Computed values

Q: What does LDA give for trigonal C<sub>5</sub>GeSi<sub>6</sub> [P3m1] (remark: doubtful)?
A: The density of states within about 0.4 eV of the Fermi level is 0.142 states/eV per atom.

Task: estimate the PBEsol result for tetragonal Fe<sub>2</sub>NNi<sub>2</sub> [P4/mmm].
Answer: energy of formation -0.09 eV per atom

Task: estimate the HSE06@PBE result for triclinic Na<sub>4</sub>O<sub>5</sub>Te [P-1].
Answer: theoretical smallest direct gap 3.973 eV

Task: estimate the r2SCAN result for monoclinic ordered In<sub>0.25</sub>Ga<sub>0.375</sub>Al<sub>0.375</sub>N [Pm] (Pm ordered phase, 60% dissimilar pairs).
Answer: lattice constant a 5.605 Å, lattice constant b 3.238 Å, lattice constant c 10.61 Å, density 5.451 g/cm³, mean distance to the nearest neighbour 1.931 Å and β of the conventional cell 90.02 °

Task: estimate the PBE result for monoclinic NiPd<sub>4</sub>Si<sub>8</sub>Ti<sub>3</sub> [Pm].
Answer: shortest distance from Si to its first shell of neighbours 2.349 Å and longest distance from Si to its first shell of neighbours 3.000 Å

Task: estimate the PBE result for orthorhombic B<sub>2</sub>CoNi<sub>3</sub> [Fmm2] (biaxially strained by -0.75% in the (001) plane).
Answer: net moment 0.14 μB per atom

Q: What does MACE-MPA-0+D3(BJ) (machine-learned potential) give for orthorhombic MnSe [Cmc2<sub>1</sub>] (uniaxially strained by +2% along [010])?
A: The volume is 25.5 Å³ per atom.
In the lab, unstrained MnSe (P63mc) shows a volume of 24.70 Å³/atom (diffraction).

Q: What does rVV10 give for orthorhombic GeScSiV [Pmc2<sub>1</sub>] (biaxially strained by -0.8% in the (100) plane)?
A: The theoretical band gap is 0.00 eV.

Q: What does LDA give for orthorhombic O<sub>4</sub>RuTi [Cmmm]?
A: The net moment is 0.14 μB per atom.

Q: What does PBEsol give for tetragonal CdCoO<sub>2</sub> [P-4m2] (uniaxially strained by +1% along [110])?
A: The largest spin moment on one atom is 2.304 μB, the energy relative to the unstrained cell is 0.074 meV/atom and the uniaxial stress, positive in tension is 0.275 GPa.

Q: What does SevenNet-l3i5 (machine-learned potential) give for chalcopyrite CuInSe2 [I-42d] (at 2 GPa)?
A: The lowest optical phonon at the zone centre (negative if imaginary) is 49.05 cm⁻¹.

Q: What does GFN1-xTB (tight binding) give for Ga4P2AsSb [P-42m]?
A: The lowest optical phonon at the zone centre (negative if imaginary) is 59.04 cm⁻¹.